Computed values

At the PBE+SOC level, a two-dimensional crystal of MoTaS$_4$ (in-plane uniaxial ε = -0.5%, ⊥ shortest lattice translation) shows a density of states within about 0.2 eV of the Fermi energy of 0.454 states/eV per atom.
At the GW (G0W0@LDA) level, 2H-tin(IV) sulfide ((0001)-plane biaxial strain: +1.6%) shows a theoretical smallest valence-to-conduction band gap at the same k-point of 2.074 eV. In the lab, unstrained SnS2 (CdI2 type, P-3m1) shows a smallest direct gap of 2.88 eV (single crystal, forbidden direct transitions, optical absorption).
At the Tersoff (force field) level, 4H-Ge in P63/mmc (+2.4% biaxial strain in the (0001) plane, other dimensions held) (remark: without LO-TO splitting) shows an ω$_{max}$(Γ) of 316 1/cm. In the lab, Ge (Fd-3m) shows a highest zone-centre phonon of 300 cm⁻¹ (at room temperature, by Raman spectroscopy, on intrinsic Ge).
According to LDA, a two-dimensional crystal of MoWTaS$_6$ has a vacuum work function of 5.99 eV.
According to SevenNet-l3i5 (machine-learned potential), Al$_2$Cu$_2$Rh in R3m, no. 160 has a G$_H$ of 48.69 GPa, a VRH-averaged elastic modulus E of 131.6 GPa, an elastic stiffness coefficient c$_{11}$ of 209.9 GPa, an elastic stiffness coefficient c$_{12}$ of 111.5 GPa, an elastic stiffness coefficient c$_{13}$ of 109.8 GPa and an elastic stiffness coefficient c$_{33}$ of 253.9 GPa.
According to LDA, SrAg2Sn2 in I4/mmm has a formation energy per atom of -0.41 eV atom⁻¹.
According to r2SCAN, CaPbHf2O6 in Amm2 has a hole effective mass m$_h$* harmonically averaged over directions of 0.657 mₑ.
At the PBE level, V$_2$In$_4$O$_7$ in P$\bar{3}$m1, no. 164 shows an electron band mass of 0.85 mₑ.
At the GW (G0W0@PBE) level, zinc-blende gallium(III) phosphide in F$\bar{4}$3m, no. 216 shows a theoretical smallest valence-to-conduction band gap at the same k-point of 2.803 eV. Measurements on it find a smallest direct gap of 2.78 eV (E0 end point of the alloy series).
At the BKS (force field) level, coesite (silicon dioxide) in C2/c, no. 15 shows an atomic volume of 11.6 A^3/atom. Experiment gives it a volume of 11.39 Å³/atom (diffraction).
According to r2SCAN+rVV10, AlB$_2$N$_3$ in C2/m, no. 12 (under an applied pressure of 0.5 GPa) has a longest N–neighbour distance in the first coordination sphere of 1.509 angstrom and a (V − V$_0$)/V$_0$ of -1.366 %.
According to PBE+U, CoCr2O5 in P21 has a length of lattice vector a of 5.497 angstrom, a unit-cell parameter b of 5.017 angstrom, a c-axis length of 7.082 angstrom and a conventional unit-cell parameter β of 106.8 deg.